Simulation summary

## InYSSe (R3m)
PBEsol on HSE06 bands with spin–orbit coupling results
mean mobility of electrons over crystal directions at room temperature: 27.66 cm2/V·s
in-plane (basal) electron mobility at room temperature: 26.38 cm2/V·s
electron mobility parallel to c at room temperature: 30.21 cm2/V·s
μp at room temperature (isotropic average): 125.2 cm2/V·s
μh (⊥ c, 300 K): 94.07 cm2/V·s
hole mobility along the c axis at room temperature: 187.3 cm2/V·s

## BeO (P4₂/mnm)
PBEsol on HSE06 bands with spin–orbit coupling results
mean mobility of electrons over crystal directions at room temperature: 431.4 cm2/V·s
in-plane (basal) electron mobility at room temperature: 407.1 cm2/V·s
electron mobility parallel to c at room temperature: 480.0 cm2/V·s
electron mobility at room temperature averaged over directions in the strained plane: 407.1 cm2/V·s
electron mobility μe normal to the strain plane at room temperature: 480.0 cm2/V·s

## alpha-NaFeO2-type SrHfN2 (R-3m)
PBEsol on HSE06 bands with spin–orbit coupling results
remark: doubtful
mean mobility of electrons over crystal directions at room temperature: 307.8 cm2/V·s
in-plane (basal) electron mobility at room temperature: 310.8 cm2/V·s
electron mobility parallel to c at room temperature: 301.7 cm2/V·s
electron mobility at room temperature averaged over directions in the strained plane: 310.8 cm2/V·s
electron mobility μe normal to the strain plane at room temperature: 301.7 cm2/V·s
μp at room temperature (isotropic average): 149.0 cm2/V·s

## Al₂GaBN₄ (I-4), biaxial ε∥ = -1%, (001) plane
PBEsol on HSE06 bands with spin–orbit coupling results
mean mobility of electrons over crystal directions at room temperature: 507.0 cm2/V·s
electron mobility at room temperature averaged over directions in the strained plane: 570.6 cm2/V·s
electron mobility μe normal to the strain plane at room temperature: 379.6 cm2/V·s
μp at room temperature (isotropic average): 81.22 cm2/V·s
mean mobility of holes parallel to the strained plane at room temperature: 82.09 cm2/V·s
hole mobility μ⊥ at room temperature (perpendicular to the strain plane): 79.47 cm2/V·s

## AlB₃N₄ (Pm), uniaxial strain ε = -0.5% along [001]
PBEsol on HSE06 bands with spin–orbit coupling results
mean mobility of electrons over crystal directions at room temperature: 96.39 cm2/V·s
μe along the stress axis at room temperature: 67.80 cm2/V·s
average electron mobility perpendicular to the stress at room temperature: 110.7 cm2/V·s
μp at room temperature (isotropic average): 33.93 cm2/V·s
300 K mobility of holes in the loading direction: 36.65 cm2/V·s
μp (⊥ stress, avg., 300 K): 32.57 cm2/V·s

## BaGeS₂ (Pm)
PBEsol on HSE06 bands with spin–orbit coupling results
mean mobility of electrons over crystal directions at room temperature: 34.52 cm2/V·s

## AlN, biaxial ε∥ = -0.8%, (11-20) plane
PBEsol on HSE06 bands with spin–orbit coupling results
mean mobility of electrons over crystal directions at room temperature: 775.0 cm2/V·s
electron mobility at room temperature averaged over directions in the strained plane: 705.2 cm2/V·s
electron mobility μe normal to the strain plane at room temperature: 914.7 cm2/V·s
μp at room temperature (isotropic average): 73.39 cm2/V·s
mean mobility of holes parallel to the strained plane at room temperature: 94.14 cm2/V·s
hole mobility μ⊥ at room temperature (perpendicular to the strain plane): 31.89 cm2/V·s
experimental value: unstrained AlN (P63mc): electron mobility 425 cm²/(V s); unstrained AlN (wurtzite, P63mc): hole mobility 14 cm²/(V s) (300 K, intrinsic)

## wurtzite GaP, uniaxial strain ε = +1.6% along [11-20]
PBEsol on HSE06 bands with spin–orbit coupling results
mean mobility of electrons over crystal directions at room temperature: 277.3 cm2/V·s
μe along the stress axis at room temperature: 597.0 cm2/V·s
average electron mobility perpendicular to the stress at room temperature: 117.5 cm2/V·s
μp at room temperature (isotropic average): 361.1 cm2/V·s
300 K mobility of holes in the loading direction: 193.1 cm2/V·s
μp (⊥ stress, avg., 300 K): 445.1 cm2/V·s
experimental value: unstrained GaP (F-43m): electron mobility 160 cm²/(V s) (low-field), hole mobility 150 cm²/(V s) (300 K, handbook's upper value for pure samples)

## B₃N₂As (I-4m2), uniaxial strain ε = -3.6% along [001]
PBEsol on HSE06 bands with spin–orbit coupling results
mean mobility of electrons over crystal directions at room temperature: 594.6 cm2/V·s
μe along the stress axis at room temperature: 129.7 cm2/V·s
average electron mobility perpendicular to the stress at room temperature: 827.1 cm2/V·s
μp at room temperature (isotropic average): 469.9 cm2/V·s
300 K mobility of holes in the loading direction: 294.6 cm2/V·s
μp (⊥ stress, avg., 300 K): 557.6 cm2/V·s

## Sr₂LiNSe (P4/mmm)
PBEsol on HSE06 bands with spin–orbit coupling results
mean mobility of electrons over crystal directions at room temperature: 116.5 cm2/V·s
in-plane (basal) electron mobility at room temperature: 125.3 cm2/V·s
electron mobility parallel to c at room temperature: 98.80 cm2/V·s

## Cd₄CsP₃ (P4/mmm)
PBEsol on HSE06 bands with spin–orbit coupling results
mean mobility of electrons over crystal directions at room temperature: 81.45 cm2/V·s
in-plane (basal) electron mobility at room temperature: 117.8 cm2/V·s
electron mobility parallel to c at room temperature: 8.790 cm2/V·s
μp at room temperature (isotropic average): 47.53 cm2/V·s
μh (⊥ c, 300 K): 33.59 cm2/V·s
hole mobility along the c axis at room temperature: 75.42 cm2/V·s

## YScN2 (Pmmn), +1.5% biaxial strain in the (001) plane
PBEsol on HSE06 bands with spin–orbit coupling results
mean mobility of electrons over crystal directions at room temperature: 367.5 cm2/V·s
electron mobility at room temperature averaged over directions in the strained plane: 365.8 cm2/V·s
electron mobility μe normal to the strain plane at room temperature: 370.8 cm2/V·s
μp at room temperature (isotropic average): 192.7 cm2/V·s
mean mobility of holes parallel to the strained plane at room temperature: 144.3 cm2/V·s
hole mobility μ⊥ at room temperature (perpendicular to the strain plane): 289.4 cm2/V·s